First-principles data

| Compound | Symmetry | System | Method | Remark | Result | experimental value |
|---|---|---|---|---|---|---|
| rhombohedral GeSi11 | R3 | substitutional N impurity at the Ge site, 1 out of 4 | LDA | - | computed occupied-unoccupied gap 0.000 eV | - |
| (110)-oriented tetragonal Ta-Nb-Ru compound Ta2Nb2Ru surface | I4/mmm | 9.0 Å thick layer | r2SCAN | - | computed bandgap 0.00 eV | - |
| trigonal ditantalum nitride | P-31m | - | BEEF-vdW | - | average DOS within approximately ±0.4 eV of the Fermi level 0.387 states/eV per atom | - |
| Ca5In2 | C2/c | neutral Ca vacancy (13-fold site), 28-atom cell, In-rich | PBEsol | - | E_f 1.27 eV | - |
| hexagonal lanthanum aluminum germanide (LaAl3Ge2) | P63/mmc | neutral Ge-site vacancy, relative to the pure elements, supercell of 48 atoms | rev-vdW-DF2 | doubtful: it includes the strain energy of another functional's geometry | E_f 0.74 eV | - |
| orthorhombic hafnium vanadium oxide (HfVO4) | Pmmm | (001) facet, 10.0 Å thick layer | r2SCAN | - | magnetic moment 0.17 μ_B/atom | - |
| AgAlS2 | P3m1 | Pb substituting for Ag, 1 in 9 | r²SCAN+rVV10+SOC | - | computed largest spacing between adjacent energy levels near the Fermi level 1.403 eV; computed occupied-unoccupied gap 0.000 eV | undoped AgAlS2 (I-42d): band gap = 3.13 eV (single crystal, room-temperature gap) |
| (001)-oriented tetragonal Ti-V compound TiV surface | P4/nmm | 19.3 Å thick layer | MACE-MPA-0 (machine-learned potential) | - | γ_surf 1.46 J/m^2 | - |
| (100)-oriented tetragonal Ti-Ta-Nb compound TiTaNb surface | I4mm | 8.2 Å thick layer | PET-OMAD-S (machine-learned potential) | - | γ_surf 2.18 J/m^2 | - |
| trigonal TiSn3S6Te2 | P3m1 | substitutional Cl impurity at the S site (site 3 of 6), 1 out of 24 | HSE06+D3(BJ) | doubtful: it includes the strain energy of another functional's geometry | energy of substitution 0.36 eV | - |
| (100)-oriented orthorhombic Fe-Pt-Cu compound FePtCu surface | Imm2 | 5.4 Å thick layer | PBEsol+DMFT | - | highest long-lived on-site d-electron moment in the paramagnetic (PM) phase 2.820 Bohr magnetons; largest instantaneous d-shell magnetic moment 2.944 Bohr magnetons | - |
| Ge3Si13 | Pmm2 | - | B3PW91 | - | computed largest spacing between adjacent energy levels near the Fermi level 1.429 eV; computed occupied-unoccupied gap 1.429 eV | - |
| monoclinic zirconium palladium germanide (ZrPdGe) | P21/m | - | PET-OMAD-S (machine-learned potential) | - | volume per atom 16.7 Å³ per atom | - |
| trigonal hafnium vanadium nitride (Hf2VN3) | P-3m1 | - | SevenNet-l3i5 (machine-learned potential) | - | bulk modulus B_0 231 GPa | - |
| La2CuGa4Al3 | C222 | In substituting for Al (5-fold site), 1 in 9 | HISS | - | average DOS within approximately ±0.4 eV of the Fermi level 0.220 states/eV per atom | - |
| (100)-oriented tetragonal Y-Au-Al compound YAu2Al2 surface | I4/mmm | 4.1 Å thick layer | r²SCAN+D3(BJ) | - | computed bandgap 0.00 eV | - |
| (010)-oriented monoclinic MgSbSe2I surface | C2/m | 8.1 Å thick layer | MACE-MPA-0 (machine-learned potential) | - | γ_surf 0.26 J/m^2 | - |
| (11-20)-oriented trigonal Co-Ag-Cu compound CoAg2Cu3 surface | P-3m1 | 8.0 Å thick layer | r2SCAN | - | γ_surf 1.25 J/m^2 | - |
| (100)-oriented monoclinic Rh-Pt-Pd compound RhPt8Pd2 surface | C2/m | 20.3 Å thick layer | r2SCAN | - | average DOS within approximately ±0.2 eV of the Fermi level 1.708 states/eV per atom | - |
| monoclinic ordered Hf0.5Zr0.5Se1.5Te0.5 | C2/m | neutral Hf on the Zr site (next to 6 Se), 36-site supercell | r²SCAN+D3(BJ)-ATM | - | computed occupied-unoccupied gap 0.152 eV | - |
| trigonal strontium platinum tungsten oxide (SrPtWO6) | P312 | neutral O-site vacancy, 27-site supercell | HSE06 | - | average outward relaxation of the first-neighbor shell around the defect 0.033 Å; largest displacement of a host atom 0.510 Å | - |
| tetragonal titanium indium antimonide (Ti5In2Sb) | I4/mmm | (100) facet, 6.2 Å thick layer | PBEsol | - | average DOS within approximately ±0.2 eV of the Fermi level 1.261 states/eV per atom | - |
| monoclinic Mg-Pd-Au-Zn compound Mg2PdAu3Zn10 | Cm | - | HSE12s+SOC | - | average DOS within approximately ±0.4 eV of the Fermi level 0.248 states/eV per atom | - |
| M'-gadolinium tantalate | - | substitutional Nb impurity at the Ta site, 1 out of 4 | PBEsol | - | cell parameter a 5.146 Å; unit cell dimension b 5.469 Å; c lattice constant 5.330 Å; ⟨d_NN⟩ (dopant site, 6-fold coordination) 2.022 Å; per-atom volume change ΔV/V_0 -0.125 % | - |
| tetragonal francium zinc fluoride (Fr2ZnF4) | I4/mmm | substitutional S impurity at the F site (next to 1 Zn), 1 out of 20 | GAM | - | net spin magnetization integrated over the cell 1 Bohr magnetons; maximum local spin moment 0.542 Bohr magnetons | - |
| tetragonal scandium aluminum germanide (ScAlGe) | P4/nmm | (100) facet, 7.7 Å thick layer | BEEF-vdW | - | average DOS within approximately ±0.2 eV of the Fermi level 0.636 states/eV per atom | - |
| (100)-oriented tetragonal Fe-Pt-Ga compound FePt2Ga surface | I4/mmm | 7.8 Å thick layer | SCAN+rVV10 | - | magnetic moment 0.87 μ_B/atom | - |
| (100)-oriented monoclinic Pt-Ni-Ga compound Pt2Ni5Ga2 surface | C2/m | 10.5 Å thick layer | BLYP | doubtful: it includes the strain energy of another functional's geometry | γ_surf 1.14 J/m^2 | - |
| triclinic Ba2ZnSi2SO6 | P1 | intermediate pair | PET-OMAD-S (machine-learned potential) | - | defect pairing energy (negative when pairing is favourable) -0.072 eV | - |
| monoclinic lanthanum yttrium lutetium nitride (LaYLu4N6) | C2 | - | HSE06 | - | computed bandgap 0.97 eV | - |
| hexagonal beryllium oxide | P63/m | neutral H interstitial defect, 36-site supercell | HSE06 | - | computed largest spacing between adjacent energy levels near the Fermi level 5.125 eV; computed occupied-unoccupied gap 5.125 eV; net spin magnetization integrated over the cell 1 Bohr magnetons; maximum local spin moment 0.379 Bohr magnetons | undoped BeO (P63mc): band gap = 10.6 eV |
| monoclinic Si8GeCSn6 | Cm | - | r2SCAN | - | volume per atom 24.0 Å³ per atom | - |